First-principles data

Formula; Space group; Case; Functional; Remark; Result; experiment
hexagonal IrCuAl6; #187; -; r²SCAN; -; "unit cell dimension a 4.295 Å; unit-cell edge length c 7.616 Å; calculated density 5.700 g/cc; average distance from each atom to its closest neighbor 2.488 Å"; -
cubic MgCo3V4O12; #204; -; PBEsol+DMFT; -; "largest local d moment surviving at long times in the paramagnet 2.794 μ_B; largest instantaneous d-electron local moment 2.847 μ_B"; -
tetragonal NiCo3Ag3Cu; #115; -; PBEsol+DMFT; -; "largest local d moment surviving at long times in the paramagnet 1.553 μ_B; largest instantaneous d-electron local moment 1.821 μ_B; quasiparticle mass renormalization 7.199"; -
marcasite FeS2; Pnnm; +2.4% uniaxial strain along [010]; TPSS; -; volume per atom 13.9 Å^3/atom; unstrained FeS2 (Pnnm): volume 13.61 Å³/atom (diffraction)
cubic SrFeO3; -; ε_biax = -1% in the (111) plane; GGA-PBEsol; -; volume per atom 10.8 Å^3/atom; -
cubic ordered Mg0.25Zn0.75S; #215; -; HISS; -; "computed minimum direct band gap 4.128 eV; reciprocal of the direction-averaged inverse hole effective mass 0.464 m₀; arithmetic mean of the Voigt and Reuss shear moduli 32.10 GPa; Young's modulus (Voigt–Reuss–Hill average) 84.43 GPa; single-crystal elastic constant C11 102.2 GPa; single-crystal elastic constant C12 63.08 GPa"; Mg0.25Zn0.75S (alloy, P63mc): band gap 3.95 eV (film, 300 K, optical transmission)
auricupride (Cu3Au); -; -; LDA; doubtful; ⟨v_F⟩ 8.614 10⁵ m/s; -
TiRhCoCd; F-43m; -; r²SCAN; -; volume per atom 14.4 Å^3/atom; -
Fe4CoPd2Ni; I4/mmm; +2.4% biaxial strain in the (001) plane; SevenNet-l3i5 (machine-learned potential); -; "energy difference ΔE with respect to the unstrained lattice 7.529 meV/atom; average in-plane stress (σ_xx + σ_yy)/2 (tensile > 0) 3.572 GPa"; -
WO2; Fm-3m; -; rSCAN; -; "near-Fermi-level density of states (DOS, window half-width ≈ 0.2 eV) 1.554 states/eV per atom; ⟨v_F⟩ 1.905 10⁵ m/s"; -
cubic VGaF3; #221; ε_biax = +1% in the (001) plane; r2SCAN0; -; volume per atom 14.2 Å^3/atom; -
orthorhombic LaVO3; #74; -; PBEsol+DMFT; -; "largest local d moment surviving at long times in the paramagnet 1.905 μ_B; largest instantaneous d-electron local moment 2.131 μ_B"; -
trigonal NbWCo10; #149; pressurized to 3 GPa; optPBE-vdW; -; volume per atom 11.5 Å^3/atom; -
monoclinic HfNbSe2Te2; #8; -; LDA; -; near-Fermi-level density of states (DOS, window half-width ≈ 0.2 eV) 0.513 states/eV per atom; -
tetragonal K5AgO2Se; #123; +1% uniaxial strain parallel to [001]; HSE; -; mean ε_trans -0.294 %; -
tetragonal Sr2FeIr4Ge3; #115; -; r²SCAN; -; magnetization M 0.37 Bohr magnetons per atom; -
PuGa; I4/mmm; +2.25% uniaxial strain along [110]; SevenNet-0 (machine-learned potential); doubtful; "energy difference ΔE with respect to the unstrained lattice 3.066 meV/atom; uniaxial stress (+ tensile, − compressive) 1.866 GPa"; -
rhombohedral CeNF; #166; using the ThNF cell parameters; HSE; -; effective mass of electrons 4.86 m₀; -
ε-InSe; -; +3.6% uniaxial strain parallel to [11-20]; SCAN; -; computed band gap E_g 0.47 eV; unstrained InSe (P-6m2): band gap 1.31 eV (4 K, near-band-edge photoluminescence peak)
PdNi2InSb; P3m1; +1% biaxial strain in the (0001) plane; HSE; -; volume per atom 16.5 Å^3/atom; -
ZrSeTe; C2/m; +1.6% uniaxial strain along [010], other dimensions held; r2SCAN+D3(BJ); -; "average distance from each atom to its closest neighbor 2.760 Å; minimum first-shell coordination distance d_min of Zr 2.686 Å; maximum distance from Zr to its first-shell neighbors 2.928 Å"; -
orthorhombic RuFeNi4; #47; -; r²SCAN; -; magnetization M 0.86 Bohr magnetons per atom; -
monoclinic Ag3Cu5; #10; ε_biax = -1.5% in the (001) plane; HLE17; -; computed band gap E_g 0.00 eV; -
triclinic SrAg2GeS2Se2; #1; ε_biax = -3% in the (010) plane; MACE-MPA-0 (machine-learned potential); -; volume per atom 24.4 Å^3/atom; -
cubic perovskite SrVO3; -; [110]–[001] shear strain: +2.25%; revTPSS; doubtful: the k-mesh, or the interpolation on it, may be too coarse; "near-E_F spin polarization 20.11 %; maximum atom-resolved spin moment 0.352 μ_B"; -
antifluorite K2O; Fm-3m; -; GGA-PBEsol; -; "isotropic Poisson ratio (VRH) 0.301; longitudinal sound speed in the polycrystalline material 4.512 km/s; aggregate shear-wave velocity V_S 2.407 km/s; Debye temperature from elastic wave velocities 289.4 K"; -
tetragonal CaZrO3; #127; -; HSE; -; "absorption edge at α = 10 μm⁻¹ 5.852 eV; reflectivity at 589 nm 10.62 %; RI at 589 nm 1.967; imaginary refractive index (589 nm) 0.000; RI at 193 nm 2.580; imaginary refractive index (193 nm) 0.423"; CaZrO3 (orthorhombic perovskite, Pnma): refractive index 2.05 (at 589 nm, least principal value)
monoclinic C7H4NiO2S7; #15; pressurized to 1 GPa; vdW-DF-cx; -; volume per atom 13.5 Å^3/atom; C7H4NiO2S7 (C2/c) at ambient pressure: volume 15.38 Å³/atom (diffraction)
C10H14O4Pt; P-1; at 1.5 GPa; HSE06+D3; -; "unit cell dimension a 5.514 Å; b 6.825 Å; unit-cell edge length c 7.716 Å; calculated density 2.645 g/cc; average distance from each atom to its closest neighbor 1.170 Å; minimum first-shell coordination distance d_min of H 1.078 Å"; C10H14O4Pt (P-1): a = 5.724, b = 7.075, c = 7.942 Å (single crystal, 200 K, single-crystal X-ray diffraction, on the paper's own axes)
rhombohedral SrBiFeNbO6; #146; ε_biax = -2.25% in the (0001) plane; PBE0-1/3; -; magnetization M 0.40 Bohr magnetons per atom; -
monoclinic Zr4PSe5; #12; -; PET-OMat-S (machine-learned potential); -; minimum optical phonon frequency ω_min at the Γ point (imaginary modes negative) 68.44 cm^-1; -
monoclinic AgCNS; -; [100]–[010] shear strain: +4.5%; CAM-B3LYP; -; computed minimum direct band gap 6.824 eV; -